First-principles data

| crystal | space group | case | theory | remark | result | observed |
|---|---|---|---|---|---|---|
| rhombohedral Y3Pd4 intermetallic | No. 148 | substitutional silver impurity at the palladium site (site 2 of 3), 1/16 substitution | r²SCAN | - | energy of substitution 1.11 eV | - |
| rhombohedral CdZn3TeSe3 | No. 160 | - | HSE06@PBE | - | computed band gap 1.67 eV | - |
| alpha-CsCl | Pm-3m | Ba substituting for Cs, 12.5% Ba | GGA-PBE | doubtful | total spin moment m_s of the cell 0.334 μ_B; largest local spin magnetic moment μ_spin 0.108 μ_B | - |
| cubic strontium platinum silicide (SrPtSi) | No. 198 | (001)-oriented surface, 9.7 Å slab | GGA-PBEsol | - | surface energy σ 1.29 J m⁻² | - |
| monoclinic Mo2S3Se | No. 6 | nanosheet, 2 monolayers | LDA | doubtful | ionization potential (IP) 5.55 eV | - |
| HfSe2 | P63/mmc | sheet, 1 layer | PBE+D3(BJ) | - | cleavage energy E_cl 0.41 J m⁻² | - |
| orthorhombic titanium chromium nitride (Ti2CrN3) | No. 71 | (010)-oriented surface, 8.4 Å slab | GGA-PBEsol | - | net spin moment 0.39 μB/atom | - |
| pyrite FeS2 (001) | No. 205 | 10.7 Å slab | PW91 | doubtful: it includes the strain energy of another functional's geometry | surface energy σ 1.08 J m⁻² | - |
| thenardite-type Ag2SO4 (010) | - | 8.5 Å slab | GGA-PBEsol | - | electron affinity (EA) 4.88 eV | - |
| rhombohedral MgSnBi2 intermetallic | No. 160 | substitutional antimony impurity at the tin site, 1/7 substitution | r²SCAN | - | N(E) within ~0.4 eV of E_F 0.213 states/eV per atom | - |
| Y2Hf2O7 | C2/m | (010) surface, 9.4 Å film | HSE03 | - | computed band gap 4.76 eV | - |
| orthorhombic VPtNi intermetallic | No. 44 | (110)-oriented surface, 8.7 Å slab | PET-OMat-S (machine-learned potential) | - | surface energy σ 2.05 J m⁻² | - |
| monoclinic NbAlN2Br2 | No. 6 | - | WC | doubtful: it includes the strain energy of another functional's geometry | formation enthalpy -0.93 eV atom⁻¹ | - |
| layered CoLiO2 | - | - | GGA-PBEsol | - | mean atomic volume 7.9 Å^3/atom | volume 8.04 Å³/atom (298 K, diffraction) |
| monoclinic tin lead silicide (Sn2PbSi) | No. 11 | substitutional antimony impurity at the lead site, 1/8 substitution | GGA-PBEsol | doubtful | energy of substitution -0.22 eV | - |
| orthorhombic Al12P10SbAs | No. 38 | - | LDA | doubtful: it includes the strain energy of another functional's geometry | Al6P5As–Al6P5Sb mixing energy (Pmm2 endmembers as reference) 1.411 meV atom⁻¹ | - |
| orthorhombic gallium aluminum arsenide (Ga4AlAs5) | No. 44 | - | HSE06@PBE | - | computed band gap 1.40 eV | Al0.2Ga0.8As (alloy, F-43m): band gap 1.7 eV (film, host layers of quantum well solar cell) |
| fluorite-type Al2Pt (110) | - | 8.3 Å slab | GGA-PBEsol | - | ⟨d_NN⟩ 2.504 Å; film thickness (nucleus to nucleus) 6.085 Å; minimum interatomic distance 2.503 Å | - |
| monoclinic In2Sb2Se3Te3 | No. 8 | nanosheet, 1-layer | PBE+D3 | doubtful | electron affinity (EA) 4.92 eV | - |
| trigonal AlBNP (11-20) | No. 156 | 11.1 Å slab | GGA-PBE | - | ⟨d_NN⟩ 1.730 Å; film thickness (nucleus to nucleus) 10.04 Å; minimum interatomic distance 1.415 Å | - |
| rhombohedral gallium indium oxide (GaInO3) | No. 148 | (0001)-oriented surface, 9.4 Å slab | MACE-MPA-0+D3(BJ) (machine-learned potential) | - | surface energy σ 1.51 J m⁻² | - |
| rhombohedral gallium aluminum oxide (GaAlO3) | No. 161 | - | LDA | - | formation enthalpy -2.81 eV atom⁻¹ | - |
| monoclinic manganese oxide (Mn5O8) | No. 12 | neutral manganese vacancy defect (site 1 of 3), 26-atom simulation cell, Mn-rich chemical potentials | r²SCAN | doubtful: it includes the strain energy of another functional's geometry | formation energy E_f 4.22 eV | - |
| vanadium selenide (VSe2) | - | nanosheet | WC | doubtful: the average over energy may be far from the value at the Fermi level itself, and can even change the other way | near-E_F spin polarization 2.06 % | - |
| rhombohedral AlInPSb (11-20) | No. 160 | 4.3 Å slab | r²SCAN+D3(BJ) | doubtful: it includes the strain energy of another functional's geometry | surface energy σ 0.63 J m⁻² | - |
| CrFeTe2 | Imm2 | - | GGA-PBE | - | formation enthalpy 0.04 eV atom⁻¹ | - |
| NbWHfTiO8 | Pm | - | r²SCAN+rVV10 | - | computed band gap 0.00 eV | - |
| tetragonal WGeSi (110) | No. 107 | 11.6 Å slab | revPBE | - | N(E) within ~0.2 eV of E_F 0.609 states/eV per atom | - |
| monoclinic BiSbTe3 | No. 10 | nanosheet, 1-layer | r²SCAN+D4 | - | electron effective mass 0.11 m_0 | - |
| hexagonal TiCu intermetallic | No. 187 | (11-20)-oriented surface, 8.1 Å slab | PET-MAD-S 1.6 (machine-learned potential) | - | surface energy σ 1.69 J m⁻² | - |
| cubic GeSn5N8 | No. 216 | neutral nitrogen vacancy defect (next to 1 Ge and 3 Sn), 28-site supercell, all Δμ = 0 relative to the elemental phases | SevenNet-0 (machine-learned potential) | - | formation energy E_f 0.82 eV | - |
| orthorhombic TiTaW2 intermetallic | No. 35 | - | SevenNet-0 (machine-learned potential) | without LO-TO splitting | highest-frequency Γ mode without LO–TO splitting 226 cm^-1 | - |